Simulation summary

Task: estimate the r²SCAN result for InAl2NP2 (space group P3m1) (remark: without LO-TO splitting).
Answer: highest-frequency Γ mode without LO–TO splitting 700 cm-1

Q: What does r²SCAN give for Ba2SrCaS4 (space group P2/m) (+0.75% uniaxial strain along [100]) (remark: without LO-TO splitting)?
A: The highest-frequency Γ mode without LO–TO splitting is 251 cm-1.

Q: What does PET-OMat-S (machine-learned potential) give for hexagonal MoNb<sub>5</sub>N<sub>6</sub> (space group P-62m) (remark: without LO-TO splitting)?
A: The highest-frequency Γ mode without LO–TO splitting is 633 cm-1.

Task: estimate the r²SCAN result for cubic trivanadium silicide (uniaxially strained by -3% along [110], zero transverse strain) (remark: without LO-TO splitting).
Answer: highest-frequency Γ mode without LO–TO splitting 386 cm-1

Task: estimate the r²SCAN result for tetragonal Li<sub>2</sub>AuCu<sub>3</sub> (space group P4/mmm) (constrained to the Pd<sub>2</sub>AuCu<sub>3</sub> lattice) (remark: without LO-TO splitting).
Answer: highest-frequency Γ mode without LO–TO splitting 388 cm-1

Q: What does GGA-PBEsol give for NiAs-type cobalt monoantimonide (remark: without LO-TO splitting)?
A: The highest-frequency Γ mode without LO–TO splitting is 279 cm-1.

Task: estimate the PET-MAD-S 1.6 (machine-learned potential) result for Hf3Mo2Pd (space group P4/mmm) (remark: without LO-TO splitting).
Answer: highest-frequency Γ mode without LO–TO splitting 201 cm-1

Task: estimate the r²SCAN result for monoclinic zirconium(IV) sulfide (space group P2<sub>1</sub>/m) (remark: without LO-TO splitting).
Answer: highest-frequency Γ mode without LO–TO splitting 352 cm-1
Experimentally, ZrS2 (1T trigonal, P-3m1) has a highest zone-centre phonon of 334 cm⁻¹ (300 K, micro-Raman spectroscopy).

Q: What does GGA-PBEsol give for tetragonal CuInGa<sub>4</sub>S<sub>8</sub> (space group P-42m) (remark: without LO-TO splitting)?
A: The highest-frequency Γ mode without LO–TO splitting is 377 cm-1.

Task: estimate the GGA-PBEsol result for rhombohedral ZrSn<sub>3</sub>S<sub>8</sub> (space group R-3m) (remark: without LO-TO splitting).
Answer: highest-frequency Γ mode without LO–TO splitting 323 cm-1

Q: What does PET-OMAD-S (machine-learned potential) give for orthorhombic Ga<sub>3</sub>BNSb<sub>3</sub> (space group Amm2) (constrained to the Ga<sub>3</sub>BNAs<sub>3</sub> lattice) (remark: without LO-TO splitting)?
A: The highest-frequency Γ mode without LO–TO splitting is 738 cm-1.

Q: What does rev-vdW-DF2 give for orthorhombic LiO<sub>2</sub>Cl (space group Cmcm) (P = 3 GPa) (remark: doubtful: the differences between the cells may be largely numerical noise or rounding; without LO-TO splitting)?
A: The highest-frequency Γ mode without LO–TO splitting is 763 cm-1.